Crystal  Symmetry  System  Method  Computed electronic band gap [eV]  lab value
TaSbO5  Pm  -  GW (G0W0@PBEsol)  2.64  -
Li2NbPO6  R3  -  HSE06@PBE  5.12  -
InAlSb₂  P4̄m2  +3% shear strain between [001] and [110]  DFT-LDA  0.49  -
Mg5ZnO6  C2/m  -  PBEsol+D3  3.64  -
InGaPAs  P4̄m2  -  GGA-PBEsol  0.36  -
SrCo₂O₃  Cmmm  spins alternating (001) planes  PW91+U  0.00  -
LiCrS₂  C2/m  +1.6% biaxial strain in the (001) plane, other dimensions held  HSE  2.16  -
NaInBr₄  P3m1  -1.5% uniaxial strain along [11-20], other dimensions held  HSE  0.51  -
GeSiO₄  Cmmm  -  HSE  5.12  -
MnZnSe₂  P3m1  -0.8% biaxial strain in the (11-20) plane  GGA-PBEsol  0.15  -
Cd₂ZnTe₃  I4̄m2  -3% biaxial strain in the (001) plane  DFT-LDA  0.43  -
MgZn₃O₄  P3m1  -  GGA-PBE  1.14  Mg0.25Zn0.75O (alloy, wurtzite, P63mc): band gap 3.8 eV (film, 300 K, optical absorption)